Task: estimate the r2SCAN meta-GGA result for Na2CaMgAs2 in P-4m2.
Answer: CBM effective mass 0.17 m0

Q: What does HSE06 hybrid DFT give for MgZn4SeTe4 in R3m (at 4 GPa)?
A: The theoretical VBM–CBM gap is 1.84 eV.

Q: What does HSE06 hybrid DFT give for MnPd5 in Cmmm?
A: The V/N is 15.0 Å³/atom.

Task: estimate the DFT (PBEsol) result for Rh2MnAl in P4/mmm.
Answer: theoretical VBM–CBM gap 0.00 eV

Task: estimate the MACE-MPA-0 (machine-learned potential) result for TaCo2Ni in P4/mmm.
Answer: Voigt–Reuss–Hill shear modulus 132.1 GPa, VRH Young's modulus 337.7 GPa, c11 395.6 GPa, c12 166.8 GPa, c13 197.6 GPa and c33 367.1 GPa

Task: estimate the SCAN+rVV10 result for CaRhPtO6 in P312.
Answer: V/N 12.6 Å³/atom

Task: estimate the r2SCAN+rVV10 result for TlTeH in P-1 (-0.8% biaxial strain in the (100) plane).
Answer: theoretical VBM–CBM gap 0.45 eV

Task: estimate the HSE06 hybrid DFT result for AgNiSb2 in P-3m1.
Answer: density of states N(E) averaged over approximately E_F ± 0.2 eV 0.272 states/eV per atom and mean Fermi speed 9.156 10⁵ m/s

Q: What does r2SCAN meta-GGA give for TiZn2Si in P4/mmm (+2% biaxial strain in the (001) plane)?
A: The V/N is 14.4 Å³/atom.

Q: What does r2SCAN meta-GGA give for Ag5InF8 in I-4?
A: The lowest zone-center optical phonon frequency (negative if imaginary) is 31.81 cm^-1.

Task: estimate the HSE12s result for Cu2SnTe3 in Imm2 (+2% biaxial strain in the (010) plane).
Answer: elastic strain energy 6.565 meV atom⁻¹ and average of the two in-plane principal stresses (tension taken as positive) 1.755 GPa

Q: What does LDA+SOC give for VNiC in P-62m?
A: The density of states N(E) averaged over approximately E_F ± 0.2 eV is 0.897 states/eV per atom and the largest local spin magnetic moment μ_spin is 0.001 μ_B.

Q: What does SOGGA give for MgCdB4C4 in P2/m?
A: The CBM effective mass is 0.53 m0.

Task: estimate the HSE06 hybrid DFT result for Fr2ZnCdI6 in P-3m1 (on the lattice of Fr2MgZnI6).
Answer: theoretical minimum direct band gap 3.028 eV

In the lab, unstrained Mg3BN3 (P63/mmc) shows a volume of 12.46 Å³/atom (diffraction).
Q: What does HSE06 hybrid DFT give for low-pressure Mg3BN3 (+1.6% biaxial strain in the (10-10) plane)?
A: The V/N is 12.6 Å³/atom.

Measurements on LiCl (NaCl structure, Fm-3m) find a band gap of 9.4 eV.
Q: What does r2SCAN meta-GGA give for LiCl in P6_3/mmc?
A: The theoretical VBM–CBM gap is 6.30 eV.

Task: estimate the DFT (PBEsol) result for Ba4PC in P2/m.
Answer: theoretical VBM–CBM gap 0.00 eV

Q: What does HSE06 hybrid DFT give for M-type LuTaO4 (-1% uniaxial strain along [001])?
A: The theoretical minimum direct band gap is 5.890 eV.

Q: What does HSE06 hybrid DFT give for CaLa in P-6m2 (remark: doubtful: it includes the strain energy of another functional's geometry)?
A: The enthalpy of formation is 0.08 eV atom⁻¹.

Q: What does HSE06 hybrid DFT give for Na2SnCl5F in Cm?
A: The largest normal-mode wavenumber at the simulation cell's Brillouin-zone center is 443.3 cm^-1.

Q: What does r2SCAN meta-GGA give for Cs2MgSnTe4 in I-42m?
A: The CBM effective mass is 0.53 m0.

Q: What does r2SCAN meta-GGA give for Y2ScInN4 in Cmmm (-2.4% biaxial strain in the (001) plane) (remark: doubtful)?
A: The mean electronic dielectric constant ε_∞ is 8.494 and the static refractive index n(0) averaged over directions is 2.914.

Task: estimate the SevenNet-0 (machine-learned potential) result for Lu3GaSiGe3O14 in C2/m.
Answer: V/N 10.5 Å³/atom

Task: estimate the DFT (PBEsol) result for Y4Ga2N in I4/mmm.
Answer: V/N 22.6 Å³/atom